crystal, symmetry, case, measured, theory, result
HfZrMn4, F-43m, -, -, rev-vdW-DF2+SOC, density of states within about 0.2 eV of the Fermi energy 1.103 states/eV per atom; max. atomic spin moment ms 0.750 μB; max. abs. orbital moment on a single atom 0.010 μB
rock-salt ZnO, Fm-3m, -0.5% uniaxial strain along [111], "unstrained ZnO (P63mc): volume = 11.90 Å³/atom (293 K, diffraction)", PBEsol, volume 9.7 Å^3/atom
MoCu4Al3, P4/mmm, -, -, PBEsol, frequency of the lowest Γ-point optical mode (negative values denote imaginary frequencies) 118.6 1/cm
cubic TiAu2Al, Fm-3m, -, -, PBEsol, bulk elastic modulus 157 GPa